DFT results

When Pt2Cu3Al5 (space group P4/mmm) is calculated with r2SCAN, the volume is 14 Å^3/atom.
When Sn8TeS7 (space group Cm) is calculated with rev-vdW-DF2, the volume is 26 Å^3/atom.
We ran PET-MAD-S 1.6 (machine-learned potential) on CNNbV (space group C2/m) (at 12 GPa) and found that its volume is 10 Å^3/atom.
We ran PET-OMat-S (machine-learned potential) on CN4Nb5 (space group R-3m) (at 1.5 GPa) and found that its volume is 11 Å^3/atom.
When Al2BInN4 (space group P2/m) is calculated with HSE06, the volume is 9 Å^3/atom.
We ran PBEsol on Mn4GaC2As (space group P-6m2) (at 1.5 GPa) and found that its volume is 11 Å^3/atom.
When unstrained CCuNS (Pbca) is measured, the volume is 16.53 Å³/atom (diffraction). We ran MACE-MPA-0 (machine-learned potential) on 3R-CCuNS (-1.6% uniaxial strain along [11-20]) and found that its volume is 18 Å^3/atom.
When CoIr4Y (space group Cmmm) (at 10 GPa) is calculated with PET-OMat-S (machine-learned potential), the volume is 16 Å^3/atom.
We ran EAM (force field) on Co2Pd2Cu (space group I4mm) and found that its volume is 13 Å^3/atom.
When SrCuO2 (space group Cmcm) is calculated with MACE-MPA-0 (machine-learned potential), the volume is 14 Å^3/atom.
When IrNV3 (space group Pm-3m) is calculated with PBEsol, the volume is 12 Å^3/atom.
We ran HSE06 on N2PbSiZr4 (space group P2/m) and found that its volume is 17 Å^3/atom.